DFT results

We ran PBEsol on HfSn3O8 in Fmm2, #42 (external pressure of 3 GPa) and found that its cell parameter a is 6.342 Å, its b-axis length is 14.68 Å, its unit-cell edge length c is 14.58 Å, its density ρ is 3.243 g cm⁻³, its mean NN distance is 1.903 Å and its average of the 4 shortest interatomic distances from the Sn site is 1.910 Å.
We ran PBE on ZrTaTi6Si8 in Pmm2, #25 (external pressure of 4 GPa) and found that its DOS near EF (about ±0.4 eV) is 0.576 states/eV per atom.
When MgHfSi in P63/mmc, #194 is calculated with WC, the ΔHf is -0.20 eV atom⁻¹.
We ran PET-OMat-S (machine-learned potential) on CuAl2-type Zr2Rh (-0.75% (001) biaxial strain) and found that its V/N is 20.0 Å³ per atom.
When Li2AgAl3O6 in C2/m, #12 is calculated with PBE, the density ρ is 4.360 g cm⁻³, the mean NN distance is 2.002 Å, the cell parameter a is 10.66 Å, the b-axis length is 2.874 Å, the unit-cell edge length c is 8.522 Å and the lattice angle β of the conventional cell is 119.3 deg.
When WTaCSi in R3m, #160 is calculated with MACE-MPA-0 (machine-learned potential) (remark: without LO-TO splitting), the ω_max(Γ) is 444 cm-1.
When Cs2PtC2 in P-3m1 is calculated with r2SCAN, the calculated Eg^dir is 1.425 eV.
We ran PBE on HfTi3O8 in C2/m (-1.5% uniaxial strain along [001]) and found that its cell parameter a is 9.460 Å, its b-axis length is 6.092 Å, its unit-cell edge length c is 4.637 Å, its density ρ is 5.594 g cm⁻³, its mean NN distance is 1.974 Å and its minimum first-shell distance around Ti is 1.952 Å.
When paraelectric LiNbO3 in R-3c is calculated with WC, the ΔHf is -2.75 eV atom⁻¹. Experimentally, LiNbO3 (R3c) has a formation enthalpy of -1338 kJ/mol.
When Cu2Sc3GaO8 in R-3m, #166 (+3% (11-20) biaxial strain) is calculated with PBE, the magnetic moment per atom is 0.14 Bohr magnetons per atom.
We ran r2SCAN on Ga4N3P in P3m1 and found that its ΔHf is -0.43 eV atom⁻¹.
When GaBAsSb in Pmm2, #25 (-1.5% [100] uniaxial strain) is calculated with PBE, the d_max from As to its first coordination shell is 2.450 Å and the strain averaged over the two transverse directions is 0.327 %.
We ran PBE+D3(BJ) on MgSnO2 in P4mm, #99 and found that its V/N is 17.1 Å³ per atom.
We ran PBE on In2NiSn in P3m1, #156 (external pressure of 4 GPa) and found that its DOS near EF (about ±0.2 eV) is 0.514 states/eV per atom.
We ran rev-vdW-DF2 on MoSn2S6 in R-3, #148 (-1% [0001] uniaxial strain) and found that its strain averaged over the two transverse directions is 0.136 %.
We ran MACE-MPA-0 (machine-learned potential) on Ga4Sn3Pb in I-42m, #121 and found that its ΔHf is 0.08 eV atom⁻¹.
We ran PBEsol on B20 RuGe in P213 (-1% biaxial strain in the (111) plane) and found that its V/N is 14.0 Å³ per atom.
We ran PBE+U on Ba2VFeO5 in Cc, #9 and found that its magnetic moment per atom is 0.00 Bohr magnetons per atom.
We ran LDA on Fe3Co2Pt in P4/mmm and found that its magnetic moment per atom is 1.99 Bohr magnetons per atom.
When Bi4Nb2Te5Se in P3m1, #156 is calculated with PBE, the DOS near EF (about ±0.4 eV) is 0.596 states/eV per atom.
When caesium in Im-3m, #229 (under biaxial strain of +3% in the (111) plane, other dimensions fixed) is calculated with r2SCAN, the calculated bandgap energy is 0.00 eV. Experiment gives unstrained Cs (bcc, Im-3m) a band gap of 0 eV (a metal, no gap).
We ran PBE on PbSiCSn in P3m1, #156 and found that its DOS near EF (about ±0.2 eV) is 0.296 states/eV per atom.
We ran r2SCAN on SiGe11 in P3m1, #156 (-0.75% [11-20] uniaxial strain) and found that its calculated bandgap energy is 0.00 eV.
When an atomically thin sheet of Ga2SbPSe6 is calculated with PBE, the mean NN distance is 2.452 Å, the geometric thickness (center to center of the outermost atoms) is 3.632 Å, the cell parameter a is 6.643 Å and the average of the 6 shortest interatomic distances from the Ga site is 2.662 Å.
When LaPt5 in P6/mmm, #191 (+1.6% [1-100] uniaxial strain) is calculated with LDA (remark: doubtful), the DOS near EF (about ±0.2 eV) is 0.742 states/eV per atom.
We ran PBEsol on matlockite-type BaFI in P4/nmm and found that its electron effective mass is 0.46 mₑ.
When PbHgTe2 in P4/mmm, #123 is calculated with PBEsol, the elastic stiffness coefficient c44 is 8.83 GPa, the Poisson's ratio (Voigt–Reuss–Hill average) is 0.339, the longitudinal sound speed in the polycrystalline material is 2.783 km/s, the speed of sound (shear waves, polycrystal) is 1.373 km/s and the elastic-constant Debye temperature TD is 147.1 K.
We ran PBE0@PBE on CdHgZn2S4 in Cm, #8 (-3.6% (010) biaxial strain) and found that its calculated bandgap energy is 2.63 eV.
When lanthanum iron oxide in R-3c, #167 is calculated with WC, the DOS near EF (about ±0.2 eV) is 0.553 states/eV per atom, the spin polarisation near the Fermi level is -64.71 % and the maximum site-projected spin moment is 2.478 μB. Experiment gives LaFeO3 (Pnma) an ordered moment of 4 μB (for Fe, 290 K, neutron powder diffraction).
When titanium in Im-3m, #229 is calculated with PBE, the DOS near EF (about ±0.2 eV) is 2.317 states/eV per atom and the mean carrier speed at the Fermi energy is 2.932 10⁵ m/s.
When InGaSe3 in R32 (on the lattice of InGaS3) is calculated with PBEsol (remark: doubtful: the gap is so narrow that the bands may be crossed or inverted), the calculated Eg^dir is 0.356 eV.
We ran rev-vdW-DF2 on Ge2InSbTe5 in P3m1, #156 (-0.5% [11-20] uniaxial strain) and found that its DOS near EF (about ±0.2 eV) is 0.337 states/eV per atom, its elastic strain energy is 0.091 meV per atom and its axial stress under uniaxial loading (tensile positive) is -0.207 GPa.